DFT results

Sn$_5$SbTe$_4$ (space group I4/m) | r2SCAN+rVV10 | shear elastic modulus: 25 GPa | Young's modulus (Y): 64 GPa
Ba$_2$MgZr$_3$O$_9$ (space group P4/mmm) | r2SCAN+rVV10, averaged at 300 K | ⟨m$_h$*⟩: 2.30 m₀
Mg$_7$Pd$_2$Ga$_2$ (space group C2/m) | r2SCAN meta-GGA | heat of formation: -0.4 eV atom⁻¹
LiAsSe$_2$ (space group Cc) | r2SCAN meta-GGA | volume: 23 Å³/atom; vs lab value: volume 21.74 Å³/atom (100 K, diffraction)
LiTbCu$_2$P$_2$ (space group P$\bar{3}$m1), (0001) facet | r2SCAN meta-GGA (remark: on (0001), N next to Li, H to Li and P) | dissociation barrier of adsorbed NH$_3$ (r2SCAN): 1.49 eV | E$_a$(NH$_3$(g) dissociative adsorption, r2SCAN): 0.78 eV | TS energy for NH$_3$ bond scission calculated with the r2SCAN meta-GGA: 0.784 eV
NbTeS (space group R3m) | r2SCAN+rVV10 | energy barrier for interlayer sliding: 2.77 meV/Å² | sliding energy barrier (higher value if there are two interlayer gaps): 2.77 meV/Å²
Ba$_3$InCrO$_6$ (space group R$\bar{3}$c) | r2SCAN meta-GGA | heat of formation: -2.6 eV atom⁻¹
Sc$_7$CrB$_{16}$ (space group P6/mmm), chromium dissolved at low concentration | r2SCAN meta-GGA | solution energy E$_{sol}$ of the solute: -0.95 eV | enthalpy of solution of the dopant at saturation: 0.71 eV | volume change per dopant atom: -7.7 Å^3
Fe$_2$Co$_4$GaSi (space group R$\bar{3}$m) | r2SCAN meta-GGA | max. atomic moment: 3.00 μ_B | μ$_{0M}$: 1.44 T | abs((N_↑ − N_↓)/(N_↑ + N_↓)) at E$_F$: 100 % | energy of the lowest non-ferromagnetic order relative to the ferromagnetic state: 181 meV per magnetic atom
SrAg$_2$Au$_4$ (space group I4/mmm), (101) facet | r2SCAN meta-GGA | surface energy γ: 0.9 J/m2
Ba$_{15}$PdHf$_{16}$O$_{48}$ (space group Imm2) | DFT (PBEsol) | volume: 14 Å³/atom
K6PtSb2 (space group R-3m), (0001) surface | RPBE (remark: relaxed again to a volume 13% larger than its try's) | E$_{ad}$ of C using RPBE: 4.92 eV
Ca$_3$HfSi$_2$O$_9$ (space group P2$_1$/c) | HSE06 hybrid DFT | calculated direct gap E$_g$^dir: 6.57 eV
spinel cadmium indate (space group Fd$\bar{3}$m) | r2SCAN+rVV10 | ρ: 6.99 g cm⁻³ | energy relative to the most stable decomposition products: -7 meV atom⁻¹ | crystal binding energy relative to isolated atoms: 4.32 eV atom⁻¹; vs lab value: density 6.92 g/cm³ (spinel, powder)
Mg3Au2Zn (space group Cmmm) | r2SCAN meta-GGA | bulk modulus: 79 GPa
rock salt tungsten mononitride | r2SCAN meta-GGA | ρ: 16.16 g cm⁻³ | crystal binding energy relative to isolated atoms: 6.07 eV atom⁻¹ | N(E$_F$): 0.646 per eV per atom; vs lab value: WN (phase not stated): density 15940 kg/m³, or 15.94 g/cm³
Zr$_5$CSb$_3$ (space group P6$_3$/mcm) | r2SCAN meta-GGA | net magnetic moment μ: 0.0 μB/atom
TaNb4C5 (space group Immm) | RPBE | E$_{ad}$ of H using RPBE: 0.16 eV | OH adsorption energy (RPBE): -0.628 eV | E$_{ads}$(H) − E$_{ads}$(OH) (RPBE): 0.79 eV
ThBi$_2$ (space group Pnma) | r2SCAN meta-GGA | ρ: 11.12 g cm⁻³ | energy relative to the most stable decomposition products: 7 meV atom⁻¹ | crystal binding energy relative to isolated atoms: 4.16 eV atom⁻¹ | N(E$_F$): 0.09 per eV per atom
argyrodite-type Ag$_8$TiS$_6$ | r2SCAN meta-GGA | r2SCAN high-frequency relative permittivity: 9.01
Ba$_8$CrZn$_7$As$_8$F$_8$ (space group I$\bar{4}$m2) | r2SCANh | heat of formation: -2.1 eV atom⁻¹
rutile vanadium dioxide | r2SCAN meta-GGA | ρ: 4.72 g cm⁻³ | energy relative to the most stable decomposition products: 14 meV atom⁻¹ | crystal binding energy relative to isolated atoms: 6.08 eV atom⁻¹ | N(E$_F$): 0.43 per eV per atom; vs lab value: density 4.65 g/cm³ (C4 (rutile type)); VO2 (P21/c): cohesive energy 5.96 eV per atom (heats of formation)
CuZn$_3$AlS$_5$ (space group P1) | r2SCAN+rVV10 | shear elastic modulus: 35 GPa | Young's modulus (Y): 93 GPa
ScRuGa$_2$ (space group P2$_1$/m) | r2SCAN meta-GGA | surface energy of the most stable facet and termination: 1.20 J/m2 | Φ (lowest-energy face, lowest-energy termination): 3.56 eV
Pt$_2$MnSi (space group Pnma) | r2SCAN meta-GGA | net magnetic moment μ: 1.1 μB/atom
Ca$_5$Y$_3$Mn$_3$Ti$_5$O$_{24}$ (space group P1) | r2SCAN+U | ρ: 4.64 g cm⁻³ | energy relative to the most stable decomposition products: 15 meV atom⁻¹
Nb$_4$B$_3$C$_2$ (space group Cmcm) | r2SCAN meta-GGA | heat of formation: -0.8 eV atom⁻¹
Ca$_2$Co$_{12}$P$_7$ (space group P$\bar{6}$) | r2SCAN meta-GGA | bulk modulus: 183 GPa
Bi$_2$Pt$_2$O$_7$ (bismuth platinate) (space group Fd$\bar{3}$m), (110) facet | r2SCAN meta-GGA (remark: may be polar) | surface energy γ: 1.0 J/m2
GeSe$_2$ (germanium diselenide) (space group Fdd2) | HSE06 hybrid DFT | calculated band gap E$_g$: 2.5 eV; vs lab value: GeSe2 (amorphous): optical gap 2.18 eV (298 K, Tauc gap)
Y$_2$ZrN$_3$ (space group C2/m) | r2SCAN meta-GGA | net magnetic moment μ: 0.0 μB/atom
AuP$_2$ (space group P2$_1$/c) | r2SCAN meta-GGA | heat of formation: -0.1 eV atom⁻¹